GGA-PBEsol run on Mg6As2BiSb in C2, monoclinic, neutral As vacancy (VAs) (site 1 of 2), 30 atoms per supercell (remark: doubtful: the moment doesn't fit the electron count, so bands are partly filled on this k-mesh) finished: total spin magnetic moment of the cell = 0.542 Bohr magnetons, maximum site-projected spin moment = 0.108 Bohr magnetons
PET-MAD-S 1.6 (machine-learned potential) run on GeSi5 in I-4m2 finished: mean atomic volume = 20.6 Å^3/atom
GGA-PBE run on periclase (MgO), (110) slab, d_slab = 12.0 Å finished: ionization potential = 4.66 eV; vs observed: MgO (Fm-3m): ionisation energy 6.7 eV (MIES)
r²SCAN run on ordered SrZr0.5Ti0.5O3 in I4/m, tetragonal, Sr-site La (LaSr), 25% La-doped finished: unit-cell parameter a = 5.656 Å, cell parameter along the c axis = 8.133 Å, doped-site bond distance d_avg, averaged over the 12 nearest neighbours = 2.819 Å, change in average atomic volume = 0.410 %
GGA-PBEsol run on HfMn5As4 in Cm finished: formation energy per atom = -0.30 eV/atom
optB88-vdW run on ordered Cd0.8Zn0.2S0.4Se0.6 in Imm2, orthorhombic (remark: doubtful: it includes the strain energy of another functional's geometry) finished: formation energy per atom = -0.68 eV/atom
HSE06@PBE run on ordered GeS0.5Se0.5 in P2_1/m, monoclinic, two-dimensional (2D) nanosheet, 1 ML finished: calculated energy band gap = 1.71 eV; vs observed: bulk GeS0.5Se0.5 (alloy, Pnma): band gap 1.38 eV (polarised absorption and photoreflectance)
HSE06@PBE run on GaAl2N3 in Cmc21, neutral Al-on-Ga antisite, 48-atom cell finished: calculated widest DOS gap near the Fermi level EF = 4.791 eV, calculated energy gap between occupied and unoccupied states = 4.791 eV; vs observed: GaAl2N3 (alloy, P63mc): band gap 4.87 eV (film, optical transmittance and reflectance)
HSE06@PBE run on ordered K0.5Li0.5BiAlTaO6 in I4mm, tetragonal finished: calculated energy band gap = 3.79 eV
GGA-PBE run on CuInS2(11-20) in P3m1, trigonal, d_slab = 7.9 Å finished: EA = 4.56 eV; vs observed: CuInS2 (chalcopyrite, I-42d): electron affinity 4.04 eV
PBE+D3(BJ) run on Sb2S3 in Pnma, orthorhombic, two-dimensional (2D) nanosheet, 1 ML finished: EA = 4.20 eV
PBE+D3(BJ) run on SrCa2F6(110) in Immm, orthorhombic, d_slab = 6.5 Å (remark: doubtful: it includes the strain energy of another functional's geometry) finished: surface energy γ = 0.52 J m-2
GGA-PBEsol run on ZrNb3C2N2 in P3m1, trigonal finished: mean atomic volume = 11.0 Å^3/atom
GGA-PBE run on RbCuTe in P4/nmm, tetragonal, Cu-site Zn (ZnCu), 1-in-8 doping, with +1% equibiaxial strain parallel to (001) finished: unit-cell parameter a = 4.769 Å, cell parameter along the c axis = 8.085 Å, doped-site bond distance d_avg, averaged over the 4 nearest neighbours = 2.802 Å, change in average atomic volume = 0.207 %
RPBE run on Al, (311)-oriented slab, ~11 Å thick, outermost Al replaced by In (remark: doubtful) finished: electron work function = 3.57 eV
HSE run on GaS, two-dimensional (2D) nanosheet finished: EA = 3.37 eV